Computed values

## Hf2ZrN2 in R-3m
PET-MAD-S 1.6 (machine-learned potential) results
remark: without LO-TO splitting
highest optical phonon frequency at Γ: 472 1/cm

## Ga4CdSb4Se in R3m
PBEsol results
remark: without LO-TO splitting
highest optical phonon frequency at Γ: 237 1/cm

## TiPH in F-43m
r2SCAN results
remark: without LO-TO splitting
highest optical phonon frequency at Γ: 410 1/cm

## Zn4FeMn in P4/mmm, uniaxial [100] strain of -0.8%
PBEsol results
remark: without LO-TO splitting
highest optical phonon frequency at Γ: 253 1/cm

## ScZr4Mg in Cmmm
r2SCAN results
remark: without LO-TO splitting
highest optical phonon frequency at Γ: 257 1/cm

## PtHfSi in Imm2
r2SCAN results
remark: without LO-TO splitting
highest optical phonon frequency at Γ: 403 1/cm

## TaWC2 in Pmm2
r2SCAN results
remark: without LO-TO splitting
highest optical phonon frequency at Γ: 648 1/cm

## AlFe in Imma, (001) plane strained biaxially by +2%
r2SCAN results
remark: without LO-TO splitting
highest optical phonon frequency at Γ: 376 1/cm

## TiZrTa2N4 in Cmmm
PET-MAD-S 1.6 (machine-learned potential) results
remark: without LO-TO splitting
highest optical phonon frequency at Γ: 542 1/cm

## SrPdBr6 in R-3
N12 results
remark: without LO-TO splitting
highest optical phonon frequency at Γ: 235 1/cm

## Zn2RhCa in R3m
PET-MAD-S 1.6 (machine-learned potential) results
remark: without LO-TO splitting
highest optical phonon frequency at Γ: 236 1/cm

## SrSi2-type BaSi2
r2SCAN results
remark: without LO-TO splitting
highest optical phonon frequency at Γ: 351 1/cm
observed: BaSi2 (orthorhombic, Pnma): highest zone-centre phonon 486 cm⁻¹ (film, Raman microscopy)

## Sn2AuNi5 in Amm2
MACE-MPA-0 (machine-learned potential) results
remark: without LO-TO splitting
highest optical phonon frequency at Γ: 213 1/cm

## NiSn in P21/m, on the lattice of CuSn
HSE06 results
remark: without LO-TO splitting
highest optical phonon frequency at Γ: 183 1/cm

## HfSnS2Te2 in P-3m1
LDA results
remark: without LO-TO splitting
highest optical phonon frequency at Γ: 322 1/cm

## CdCsP in P63/mmc
vdW-DF3-opt1 results
remark: without LO-TO splitting
highest optical phonon frequency at Γ: 266 1/cm

## AgNi5 in P4/mmm, constrained to the Pd5Ag lattice
r2SCAN results
remark: doubtful: a control may not isolate what it is meant to, or may not be quite as described; without LO-TO splitting
highest optical phonon frequency at Γ: 203 1/cm

## Ca2PbS3 in P-3m1
PBEsol results
remark: without LO-TO splitting
highest optical phonon frequency at Γ: 299 1/cm

## ZrAuCu4 in F-43m, +1.6% biaxial strain in the (111) plane
EAM (force field) results
remark: without LO-TO splitting
highest optical phonon frequency at Γ: 350 1/cm

## Nb2PdS4Se2 in C2/m
r2SCAN+D3(BJ) results
remark: without LO-TO splitting
highest optical phonon frequency at Γ: 381 1/cm

## RbCs3Se2 in P-4m2, constrained to the Cs3RbTe2 lattice
r2SCAN results
remark: without LO-TO splitting
highest optical phonon frequency at Γ: 85 1/cm

## NbMo2Si6 in C222, -2% biaxial strain in the (001) plane
r2SCAN results
remark: without LO-TO splitting
highest optical phonon frequency at Γ: 426 1/cm

## NiGe in P4/nmm
r2SCAN results
remark: without LO-TO splitting
highest optical phonon frequency at Γ: 287 1/cm

## Bi2EuK3S6 in C2/m
MACE-MPA-0 (machine-learned potential) results
remark: without LO-TO splitting
highest optical phonon frequency at Γ: 221 1/cm

## TiAlSiN in P63mc
MACE-MPA-0 (machine-learned potential) results
remark: doubtful: it relaxed to a cell whose proportions differ from the given one's by over 8%; without LO-TO splitting
highest optical phonon frequency at Γ: 465 1/cm

## N2SeS2O2 in C2/c, under 1 GPa pressure
rVV10 results
remark: without LO-TO splitting
highest optical phonon frequency at Γ: 1118 1/cm

## Ir2BaAs2 in I4/mmm
HSE06 results
remark: without LO-TO splitting
highest optical phonon frequency at Γ: 270 1/cm

## AuAgBa2As2 in P-6m2
HSE06 results
remark: without LO-TO splitting
highest optical phonon frequency at Γ: 164 1/cm

## VSe in P-6m2
PBEsol results
remark: without LO-TO splitting
highest optical phonon frequency at Γ: 312 1/cm

## Ir2CaBaGe6 in Amm2
PBEsol results
remark: without LO-TO splitting
highest optical phonon frequency at Γ: 254 1/cm

## Al4PAs2Sb in R3m
GFN1-xTB (tight binding) results
remark: without LO-TO splitting
highest optical phonon frequency at Γ: 456 1/cm

## CaAl2S4 in R-3m
PBEsol+D3(BJ) results
remark: without LO-TO splitting
highest optical phonon frequency at Γ: 594 1/cm